HSE06@PBE gives alpha-Ga2O3 (space group R-3c) (+1% biaxial strain in the (0001) plane) a calculated Eg of 4.2 eV. As measured, unstrained Ga2O3 (α, corundum, R-3c) has a band gap of 5.1 eV.

r2SCAN gives Hf2WGeO8 (space group #3) an average distance from the W site to its 6 nearest neighbors of 1.944 Å.

PET-OMat-S (machine-learned potential) gives Cs3Bi (space group #225) a ΔEf of -0.3 eV/atom.

PW91 predicts that WMoS3Te (space group #156) ((0001) in-plane biaxial strain of -1.5%) has a calculated Eg of 0.5 eV.

GFN1-xTB (tight binding) predicts that SiGe (space group #156) has a Debye characteristic temperature from elastic data of 380.1 K.

PBE predicts that SrGa2In2 (space group #44) has a ρ of 5.803 g/cm³, an average nearest-neighbor distance of 2.890 Å, a length of lattice vector b of 4.893 Å, a c lattice constant of 11.63 Å and a mean radius of the first coordination shell around the indium site of 2.854 Å.

SevenNet-l3i5 (machine-learned potential) gives SbAs (space group #160) (applied [11-20]–[0001] shear of +3%) (remark: without LO-TO splitting) a top zone-centre optical mode of 191 cm-1.

PBEsol predicts that RbYOTe (space group #25) ((001) in-plane biaxial strain of -1.5%) has a V/N of 32 Å3/atom.

r2SCAN predicts that LaTiSc2O6 (space group #164) has a mean density of states in a window of roughly ±0.2 eV centred on EF of 0.408 states/eV per atom, a spin polarization near EF of 99.34 % and a maximum local spin moment of 0.956 μ_B.

revTPSS gives hexagonal FeTe (space group P63/mmc) a mean density of states in a window of roughly ±0.2 eV centred on EF of 0.983 states/eV per atom, an average Fermi velocity of 2.899 10⁵ m/s, a spin polarization near EF of -35.61 % and a maximum local spin moment of 2.089 μ_B. Measurements on FeTe (P4/nmm) find an ordered moment of 2 μB (for Fe).

PBE predicts that a 2D sheet of CdI2 has a mh* (harmonic average over directions) of 0.702 mₑ.

PET-OMat-S (machine-learned potential) gives ScCr2 (space group #194) a bulk modulus B0 of 130 GPa.

TPSS gives Nb2SiN (space group #123) a mean density of states in a window of roughly ±0.2 eV centred on EF of 0.611 states/eV per atom and an average Fermi velocity of 5.476 10⁵ m/s.

LDA predicts that Ga2PN (space group #46) (C2 ordering) has a calculated Eg of 0.0 eV.

MACE-MPA-0 (machine-learned potential) gives CdMnSe2 (space group #166) (under uniaxial strain of -1.5% in the [0001] direction) a V/N of 22 Å3/atom.

r2SCAN+rVV10 predicts that SbB2N3 (space group #193) (remark: doubtful: it includes the strain energy of another functional's geometry) has a ΔEf of -0.5 eV/atom.

r2SCAN predicts that LiAlTi2O6 (space group #25) has a ΔEf of -2.9 eV/atom.

LDA gives Ag3AsS3 (space group #15) (under uniaxial strain of -2% in the [001] direction) a V/N of 20 Å3/atom. In the lab, unstrained Ag3AsS3 (C2/c) shows a volume of 21.45 Å³/atom (diffraction).

PBE predicts that aluminate sodalite Cd4Al6O12S (under uniaxial strain of -1% in the [111] direction) has a V/N of 15 Å3/atom.

HSEsol predicts that HfSnS4 (space group #164) (keeping the HfSnSe4 lattice) has a calculated Eg (direct) of 2.511 eV.

BLYP predicts that ScAlN2 (space group #166) has a calculated Eg of 0.9 eV.

PBE gives CuCoMnGe2 (space group #51) a maximum local spin moment of 2.440 μ_B.

PBE predicts that Ta2Nb2CN3 (space group P3m1) has a mean density of states in a window of roughly ±0.2 eV centred on EF of 0.263 states/eV per atom.

HSE06@PBE predicts that In3Ga2AlN6 (space group P3m1) has a calculated Eg (direct) of 1.251 eV.